Compound, Symmetry, Case, Method, Result, lab value
ZnSe, "P6₃/mmc, no. 194", -, GGA-PBEsol, formation energy -0.4 eV per atom, "ZnSe (stilleite, F-43m): formation enthalpy = -163 kJ/mol"
SbAlN₂, "R-3m, no. 166", -, GGA-PBEsol, incompressibility 180 GPa, -
BaV₂H₂, "P-3m1, no. 164", -, GGA-PBEsol, crystallographic density D_x 5.110 g/cc; lattice parameter along the a axis 4.022 angstrom; c 5.595 angstrom, -
zinc-blende GaAs, "F-43m, no. 216", -, GGA-PBE, calculated energy band gap 0.4 eV, "band gap = 1.4 eV (cubic, 298 K)"
cubic BAs, F-43m, +3% biaxial strain in the (001) plane, GGA-PBEsol, mean atomic volume 14 Å3/atom, unstrained BAs (F-43m): volume = 13.63 Å³/atom (diffraction)
Ruddlesden-Popper Ba₂SnO₄, "I4/mmm, no. 139", under uniaxial strain of +1.6% in the [001] direction, GGA-PBEsol, lattice parameter along the a axis 4.135 angstrom; c 13.37 angstrom; crystallographic density D_x 6.644 g/cc; mean NN distance 2.238 angstrom; d_min(Sn–first shell) 2.067 angstrom; longest Sn–neighbour distance in the first coordination sphere 2.090 angstrom, "Ba2SnO4 (I4/mmm): density = 6.4 g/cm³ (nanostructure, experimental, nanocrystalline powder, hydrostatic in toluene); unstrained Ba2SnO4 (K2MgF4 type, I4/mmm): a = 4.14, c = 13.295 Å"
ScMgGe, "P6₃/mmc, no. 194", -, SevenNet-l3i5 (machine-learned potential), modulus of rigidity (Hill average) 18.07 GPa; Hill-averaged Young's modulus 49.98 GPa; Poisson's ratio ν_H in the Hill approximation 0.383; longitudinal acoustic velocity (polycrystalline average) 4.879 km/s; polycrystalline transverse sound velocity 2.122 km/s; elastic Debye temperature θ_D 264.8 K, -
GaAl2BN4, I-42m, -, PBEsol on HSE06 bands + SOC, "hole drift mobility μ_p (⊥ c, T = 300 K) 52.19 cm2/V·s; mobility of holes in the c direction at 300 K 51.19 cm2/V·s; mean mobility of holes parallel to the strained plane at 300 K 51.69 cm2/V·s; p-type carrier mobility at 300 K, perpendicular to the plane of applied strain 52.19 cm2/V·s", -
LiBC, "P6₃/mmc, no. 194", -, PW91, mean atomic volume 8 Å3/atom, -
alpha-Ge, -, (001)-plane biaxial strain: +1.5%, GFN1-xTB (tight binding), mean atomic volume 25 Å3/atom, "unstrained Ge (Fd-3m): volume = 22.64 Å³/atom (298 K, diffraction)"
silver subfluoride (Ag2F), P-3m1, -, PET-MAD-S 1.6 (machine-learned potential), formation energy -0.9 eV per atom, formation enthalpy = -211 kJ/mol (298.15 K)
A15 V₃Sn, -, -, LAK, density of states N(E) averaged over approximately E_F ± 0.2 eV 1.140 states/eV per atom, -
YCo₃B₂, "P6/mmm, no. 191", -, LDA, calculated energy band gap 0.0 eV, "band gap = 0 eV (a metal, no gap)"
2H-SiC, P63mc, +3% biaxial strain in the (0001) plane, SevenNet-l3i5 (machine-learned potential), mean atomic volume 11 Å3/atom, unstrained SiC (P63mc): volume = 10.34 Å³/atom (diffraction)
wurtzite AlN, -, (0001)-plane biaxial strain: +1.5%, GGA-PBEsol, incompressibility 184 GPa, unstrained AlN (P63mc): bulk modulus = 201 GPa
cubic CdTe, -, -, GGA-PBEsol, modulus of rigidity (Hill average) 13.89 GPa; Hill-averaged Young's modulus 37.48 GPa; C11 52.61 GPa; C12 35.93 GPa; C44 19.55 GPa; Poisson's ratio ν_H in the Hill approximation 0.349, "shear modulus = 13.9 GPa (polycrystal), Young's modulus = 36.5 GPa, C11 = 53.8 GPa (zinc blende, 298 K), C12 = 36.8 GPa (298 K), C44 = 20.61 GPa (zinc blende, 77 K), Poisson's ratio = 0.41 (zincblende)"